DFT results

vdW-DF-C09 run on WVSeSTe2 (space group P3m1, #156), superlattice period 1 + 1 finished: volume = 21.5 Å^3/atom
PBE run on Hf2TiCrN4 (space group P-3m1), 2 + 2 superlattice finished: volume = 10.9 Å^3/atom
PET-OMAD-S (machine-learned potential) run on TiNbCuRuAl4 (space group P-4m2, #115), superlattice period 2 + 2 finished: volume = 14.8 Å^3/atom
rev-vdW-DF2 run on In3GaTe2SeS (space group P3m1), 3 + 3 superlattice finished: volume = 30.9 Å^3/atom
PET-OMat-S (machine-learned potential) run on Ni (space group Fm-3m) finished: volume = 10.8 Å^3/atom [experiment: volume = 10.94 Å³/atom (diffraction)]
PET-OMat-S (machine-learned potential) run on Sc2In2AlGaN6 (space group Cm, #8), superlattice period 2 + 2 finished: volume = 13.8 Å^3/atom
PET-MAD-S 1.6+D3(BJ) (machine-learned potential) run on SbAsSSeI2 (space group Pm), 1 + 1 superlattice finished: volume = 29.7 Å^3/atom
MACE-MPA-0 (machine-learned potential) run on CoNiGeSi (space group P21/m, #11), superlattice period 1 + 1 finished: volume = 12.6 Å^3/atom